| Compound | Space group | System | Method | Result | measured |
|---|---|---|---|---|---|
| (116)-oriented Ta4NbWRe4 surface | No. 139 | - | DFT (r2SCAN) | surface energy 3.7 J/m2 | - |
| Y2Co17 | P63/mmc | - | DFT (r2SCAN) | shear modulus 62 GPa; Young's modulus 164 GPa | - |
| Hf15Ti7IrNbO48 | No. 35 | - | r²SCANh | computed band gap 2.1 eV | - |
| LiGdHg16Be2Se20 | P-4 | (110) surface | DFT (r2SCAN) | surface energy 0.3 J/m2 | - |
| (310)-oriented FeCoSi2 surface | No. 225 | - | RPBE | adsorption energy of H by RPBE -0.67 eV | - |
| W3TeS5 | No. 62 | - | DFT (r2SCAN) | density 7.44 g/cm³; energy above competing phases 15 meV/atom; cohesive energy 5.30 eV/atom | - |
| Ba2CaWO6 | No. 225 | - | DFT (r2SCAN) | volume 15 Å³/atom | Ba2CaWO6 (I4/m): volume = 14.81 Å³/atom (diffraction) |
| BaTa8Se5 | Cmmm | - | DFT (r2SCAN) | bulk modulus 60 GPa | - |
| ZrTiTe2 | No. 187 | - | r²SCAN+rVV10 | shear modulus 62 GPa; Young's modulus 153 GPa | - |
| Nd3Y2Ge3 | P63/mcm | - | DFT (r2SCAN) | volume 27 Å³/atom | - |
| Cd5Te4Se | No. 82 | - | r²SCAN+rVV10 | net moment 0.0 μB/atom | - |
| B2O3 | I-43d | - | DFT (r2SCAN) | volume 19 Å³/atom | B2O3 (P3121): volume = 9.05 Å³/atom (diffraction) |